Calculated properties

At the GGA-PBEsol level, AlBe4Cr (space group No. 156) shows a mean atomic volume of 9.4 Å3/atom.

According to GGA-PBE, delafossite CuLaO2 (space group No. 166) has a mean atomic volume of 18.4 Å3/atom. In the lab, CuLaO2 (R-3m) shows a volume of 18.10 Å³/atom (diffraction).

At the r²SCAN level, SrBr2 (space group Pbcn) shows a mean atomic volume of 38.0 Å3/atom. In the lab, SrBr2 (P4/n) shows a volume of 32.08 Å³/atom (diffraction).

According to HSEsol, ZnCuRbTe2 (space group No. 119) has a mean atomic volume of 27.6 Å3/atom.

At the r²SCAN+rVV10 level, LuTeF (space group No. 194) shows a mean atomic volume of 22.9 Å3/atom.

At the r²SCAN level, BiPbTi6 (space group No. 210) shows a mean atomic volume of 18.8 Å3/atom.

According to r²SCANh, MgSnP2 (space group P-4m2) has a mean atomic volume of 24.7 Å3/atom.

According to r²SCAN+rVV10, CrSrHO2 (space group No. 131) has a mean atomic volume of 11.1 Å3/atom.

According to r²SCAN+U, MnSb2O6 (space group No. 136) has a mean atomic volume of 11.7 Å3/atom. When MnSb2O6 (P321) is measured, the volume is 11.73 Å³/atom (diffraction).

At the r²SCAN+U level, FeV3O9 (space group P6/mcc) shows a mean atomic volume of 17.0 Å3/atom.

At the r²SCAN level, PbMnLa (space group No. 129) shows a mean atomic volume of 27.4 Å3/atom.

According to r²SCAN+U, Co6Fe3Ge3O16 (space group Cm) has a mean atomic volume of 10.5 Å3/atom.

At the r²SCAN level, Co2TaB4 (space group No. 115) shows a mean atomic volume of 8.4 Å3/atom.

According to r²SCAN, PbMg2O4 (space group Imma) has a mean atomic volume of 12.3 Å3/atom.

At the HSE level, CrV2SbO8 (space group C2/m) shows a mean atomic volume of 10.2 Å3/atom.

According to r²SCAN, Li2La2Sb3As (space group P4mm) has a mean atomic volume of 25.5 Å3/atom.